First-principles data

compound; symmetry; system; method; volume [A^3/atom]; experiment
cubic perovskite lead titanium oxide; -; Pm-3m starting model; DFT-LDA; 12; PbTiO3 (P4mm): volume 12.62 Å³/atom (298 K, diffraction)
GeTaCSn; Pmm2; at 20 GPa; DFT (PBE); 17; -
ordered Si0.5Ge0.5; P21/m; biaxially strained by +2.4% in the (001) plane; DFT (PBE); 23; -
titanium (Ti); P6/mmm; -; SevenNet-l3i5 (machine-learned potential); 17; Ti (P63/mmc): volume 17.66 Å³/atom (diffraction)
Sc2In3AlN6; Fmmm; ordered Fmmm structure with 67% unlike-atom pairs; r2SCAN meta-GGA; 12; -
ZrPt2NiSi4; Pm; +1.2% [001] uniaxial strain; PET-OMat-S (machine-learned potential); 16; -
diantimony trioxide (Sb2O3); P-3m1; 3 GPa; PET-MAD-S 1.6 (machine-learned potential); 14; Sb2O3 (Fd-3m) at ambient pressure: volume 17.10 Å³/atom (diffraction)
Li2NbSbO6; R3; -; DFT (PBE); 12; -